First-principles data

Cs2LiNbS4 (space group Fddd) by r2SCAN+rVV10 → mean atomic volume 31.6 Å3/atom [lab value: Cs2LiNbS4 (P-1): volume = 30.37 Å³/atom (diffraction)]